Simulation summary

Ba2ZrHfO6 [Fm-3m] / GGA-PBEsol / calculated min. direct gap 3.281 eV
ordered In0.5Al0.5As0.5P0.5 [No. 25] / GW (G₀W₀@LDA) / calculated min. direct gap 1.518 eV
GeBiSb3S7 [No. 156] / B3LYP / calculated min. direct gap 1.400 eV
rutile HfO2 [P42/mnm], -0.8% biaxial strain in the (001) plane / HSE06@PBE / calculated min. direct gap 5.904 eV [lab value: unstrained HfO2 (monoclinic, P21/c): smallest direct gap = 5.61 eV (powder, 300 K, diffuse reflectance)]
ordered Mg0.125Zn0.875O [No. 6], ε = +1.6% along [010], all other strain components zero / HSE06+D4 / calculated min. direct gap 2.619 eV
GaAl2Sb3 (gallium aluminum antimonide) [No. 44], -2% strain applied along the [010] axis / HSE06@PBE / calculated min. direct gap 1.270 eV
KLaHfTiO6 [No. 216] / PBE0 / calculated min. direct gap 4.638 eV
Mg2SnBr6 (magnesium tin bromide), two-dimensional structure, ε_biax = -3% in plane / HSE06@PBE / calculated min. direct gap 3.987 eV